{"formula": "SrInSnH", "sg": "P3m1", "xc": "r2SCAN meta-GGA", "VRH shear modulus G [GPa]": 27.39, "Hill-averaged Young's modulus [GPa]": 66.66, "C11 [GPa]": 99.06, "C12 [GPa]": 31.36, "C13 [GPa]": 17.33, "C33 [GPa]": 48.95}
{"formula": "ordered Ga0.8Al0.2P0.6As0.4 (11-20) surface", "sg": "R3m", "case": "thickness t = 7.8 Å", "xc": "HISS+SOC", "ionization potential [eV]": 5.99}
{"formula": "Y3Sn7", "sg": "Cmmm", "case": "neutral tin vacancy (site 3 of 4), 30 atoms per supercell", "xc": "OFR2", "N(E) within ~0.4 eV of EF [states/eV per atom]": 0.406}
{"formula": "antifluorite Rb2O (110) surface", "case": "thickness t = 4.7 Å", "xc": "HSE06 hybrid DFT", "calculated band gap [eV]": 1.53}
{"formula": "MgAl2O4", "sg": "I41/amd", "xc": "mTASK", "calculated largest eigenvalue gap in the neighborhood of the Fermi level [eV]": 8.332, "calculated HOMO-LUMO gap [eV]": 8.332}
{"formula": "MgRuO4 (001) surface", "sg": "P21/c", "case": "thickness t = 7.5 Å", "xc": "WC", "electron work function [eV]": 5.55}
{"formula": "CsPbI3", "sg": "Cmcm", "experimental value": "CsPbI3 (Pnma): volume = 44.39 Å³/atom (293 K, diffraction)", "xc": "PET-OMat-S (machine-learned potential)", "V/N [A^3/atom]": 48.9}
{"formula": "FeIr2Pt", "sg": "I-4m2", "xc": "DFT (PBEsol)", "lowest zone-centre optic mode frequency (negative when imaginary) [cm^-1]": 131.7}
{"formula": "ordered In2S1.5Se1.5", "sg": "Pm", "xc": "rVV10", "calculated band gap [eV]": 0.31}
{"formula": "YNi4Zn8", "sg": "C2/m", "case": "neutral nitrogen at an interstitial site, 26 atoms per supercell", "xc": "r2SCAN meta-GGA", "N(E) within ~0.4 eV of EF [states/eV per atom]": 0.411}
{"formula": "Ba2CaB2S6", "sg": "C2/m", "case": "P substituting for S (site 1 of 2), 1 in 18", "xc": "PBEsol+SOC", "total magnetization of the cell [μB]": 1, "maximum spin magnetic moment on a single atom [μB]": 0.308, "largest magnitude of the atomic orbital moment μL [μB]": 0.000}
{"formula": "Ru4Rh3", "sg": "P63/m", "xc": "HSE12", "calculated band gap [eV]": 0.00}
{"formula": "Sc9ZrAl2", "sg": "P4/mmm", "xc": "HSE06 hybrid DFT", "N(E) within ~0.4 eV of EF [states/eV per atom]": 0.941}
{"formula": "Sc4Co3Ga", "sg": "P4/mmm", "xc": "rMS-RPBEl", "N(E) within ~0.4 eV of EF [states/eV per atom]": 0.432, "degree of spin polarisation around EF [%]": 21.44, "maximum spin magnetic moment on a single atom [μB]": 0.978}
{"formula": "Ni3Si", "sg": "Pm-3m", "case": "Na substituting for Si, 1 in 8", "xc": "DFT (PBEsol)", "N(E) within ~0.4 eV of EF [states/eV per atom]": 0.832, "degree of spin polarisation around EF [%]": -3.18, "maximum spin magnetic moment on a single atom [μB]": 0.033}
{"formula": "Fr2AsCl5", "sg": "I4mm", "case": "S substituting for Cl (site 2 of 2), 1 in 20", "xc": "r2SCAN+rVV10", "total magnetization of the cell [μB]": 1, "maximum spin magnetic moment on a single atom [μB]": 0.216}
{"formula": "Y3Rh2Sn", "sg": "P4/mmm", "xc": "PET-OMAD-S (machine-learned potential)", "K0 [GPa]": 86}
{"formula": "ScMnNi4", "sg": "F-43m", "case": "copper substituting for nickel, on 1 of 16 sublattice sites", "xc": "PBEsol+DMFT", "maximum PM-phase persistent d-shell moment [μB]": 3.784, "maximum short-time (τ = 0) d-shell moment [μB]": 3.891}
{"formula": "CaCu2SiS4", "sg": "I-42m", "xc": "HSE06 hybrid DFT", "calculated largest eigenvalue gap in the neighborhood of the Fermi level [eV]": 3.047, "calculated HOMO-LUMO gap [eV]": 3.047}
{"formula": "Au8Ag3Al2 (010) surface", "sg": "Cmmm", "case": "thickness t = 14.9 Å", "xc": "HSE06 hybrid DFT", "calculated band gap [eV]": 0.00}
{"formula": "Co9Ag7", "sg": "P3m1", "xc": "PBEsol+DMFT", "maximum PM-phase persistent d-shell moment [μB]": 1.565, "maximum short-time (τ = 0) d-shell moment [μB]": 1.860}
{"formula": "Hf3Pt2NiAl3", "sg": "P-62m", "xc": "PET-OMat-S (machine-learned potential)", "V/N [A^3/atom]": 17.0}
{"formula": "ZrGeSeTe3", "sg": "Cmc21", "xc": "r2SCAN+D3(BJ)", "calculated band gap [eV]": 0.63}
{"formula": "Pd5In6", "sg": "C2/m", "case": "neutral palladium vacancy (site 2 of 3), 33-atom simulation cell, Pd-rich chemical potentials", "xc": "HSE06 hybrid DFT", "remark": "doubtful: it includes the strain energy of another functional's geometry", "formation energy [eV]": 1.44}
{"formula": "Fr3Cu3Sb2", "sg": "R-3m", "xc": "N12", "calculated band gap [eV]": 1.19}
{"formula": "MgY2In9", "sg": "P4/mmm", "case": "neutral indium vacancy (site 1 of 4), 24 atoms per supercell", "xc": "r2SCAN meta-GGA", "mean radial displacement of the defect's first coordination shell (positive outward) [Å]": -0.067, "greatest distance moved by any host atom [Å]": 0.161}
{"formula": "fluorite-type CoSi2", "sg": "Fm-3m", "case": "beryllium substituting for silicon, on 1 of 32 sublattice sites", "xc": "DFT (PBEsol)", "N(E) within ~0.4 eV of EF [states/eV per atom]": 0.416}
{"formula": "Ni3Te2Se4", "sg": "C2/m", "case": "(110) surface, 7.2 Å film", "xc": "r2SCAN meta-GGA", "N(E) within ~0.2 eV of EF [states/eV per atom]": 0.587}
{"formula": "Sc4AgZn", "sg": "P4/mmm", "case": "cadmium substituting for zinc, on 1 of 4 sublattice sites", "xc": "r2SCAN meta-GGA", "ΔE_sub [eV]": 0.31}
{"formula": "Ti2NbSn", "sg": "Cmcm", "case": "(001) surface, 7.1 Å film", "xc": "DFT (PBEsol)", "electron work function [eV]": 4.36}
{"formula": "RuPt2NiAl4", "sg": "I4/mmm", "case": "neutral nickel on the ruthenium site, 32-atom supercell, referenced to the pure elements", "xc": "MACE-MPA-0 (machine-learned potential)", "formation energy [eV]": 0.74}
{"formula": "La2Pd3Ge5", "sg": "C2/c", "case": "neutral germanium vacancy (site 1 of 3), 40-atom supercell, referenced to the pure elements", "xc": "PET-MAD-S 1.6 (machine-learned potential)", "formation energy [eV]": 1.09}